Computed values

Calculations on AlIn₅P₄As₂ in P3m1, trigonal with HSEsol yield a theoretical Eg^dir of 0.966 eV.
When unstrained MgSiAs2 (I-42d) is measured, the band gap is 1.83 eV. With CAM-B3LYP, we obtain for chalcopyrite MgSiAs2 in I-42d (+0.75% shear strain between [100] and [001]) a theoretical Eg^dir of 4.470 eV and a median ħω of optical transitions of 7.667 eV.
Calculations on Mg2V2O7 in P-1 (+3% biaxial strain in the (001) plane) with DFT-r2SCAN yield a theoretical Eg^dir of 3.149 eV.
Calculations on Cd₆MgS₇ in R3m, rhombohedral (+1.5% (0001) biaxial strain, out-of-plane dimension fixed) with DFT-HSE06 yield a theoretical Eg^dir of 2.291 eV, a strain energy of 3.804 meV/atom and a mean biaxial stress (tension positive) of 1.903 GPa.
Calculations on C₄H₇BrINS₂ in Cc, monoclinic (under uniaxial strain of -1.5% in the [100] direction) with HSE06+D3 yield a theoretical Eg^dir of 3.660 eV.
With MS2, we obtain for AlScPAs in Cm, monoclinic a theoretical Eg^dir of 0.424 eV.
With PBE0, we obtain for Ca₄Cs₄AsPSb₂ in Aem2, orthorhombic (P = 4.5 GPa) a theoretical Eg^dir of 3.071 eV.
With HSE12, we obtain for Ag₅LaSe₄ in C2/m, monoclinic ((100) in-plane biaxial strain of +1.6%) a theoretical Eg^dir of 0.962 eV.
Calculations on Ga₂CaSSe₃ in P1, triclinic with PBE0 yield a theoretical Eg^dir of 4.160 eV.
Calculations on BaSi₄O₉ in C2, monoclinic with AM05 yield a theoretical Eg^dir of 4.635 eV.
Calculations on Ag₂ClI in P3m1, trigonal (under uniaxial strain of +0.5% in the [11-20] direction) with DFT-r2SCAN yield a theoretical Eg^dir of 1.364 eV.
Calculations on YNa₂SbO₄ in P2/m, monoclinic with DFT-r2SCAN yield a theoretical Eg^dir of 2.092 eV.